First-principles data

1. YZrBi in I4/mmm, Sb_Bi center, 1 of 10 replaced: DFT-LDA (remark: doubtful: it includes the strain energy of another functional's geometry) energy of substitution -0.67 eV
2. (001)-oriented CsAgSe₄ surface in P2₁2₁2₁, 13.9-Å-thick slab: r²SCAN valence band maximum below the vacuum level 4.18 eV
3. (110)-oriented NiAl₄ surface in I4/mmm, 7.8-Å-thick slab: r²SCAN ⟨d_NN⟩ 2.570 Å, film thickness (nucleus to nucleus) 6.115 Å, minimum nearest-neighbour distance 2.369 Å
4. Ta₂V₃Mo in R-3m, Cr_V center, 1 of 12 replaced: rMS-RPBEl (remark: doubtful: it includes the strain energy of another functional's geometry) energy of substitution 0.18 eV
5. cubic perovskite BaNbO₃ in Pm-3m: GGA-PBEsol mean atomic volume 13.5 Å3/atom [observed: volume 13.18 Å³/atom (diffraction)]
6. Mg2InBi in Pmmn, (100) surface, 10.5 Å film: DFT-LDA (remark: doubtful: the cell's symmetry or starting geometry may have kept it from a lower structure) density of states within about 0.2 eV of the Fermi energy 0.409 states/eV per atom
7. Cs2RuCl6 in Fm-3m, (110) surface, 7.2 Å film: HSE total magnetic moment per atom 0.22 Bohr magnetons per atom
8. Sc₃PdSn₂ in P4/mmm: r²SCAN unit-cell parameter a 3.299 Å, length of lattice vector c 11.63 Å, density 6.280 g/cm³, ⟨d_NN⟩ 2.990 Å, mean interatomic distance between tin and its 14 nearest neighbouring atoms 3.297 Å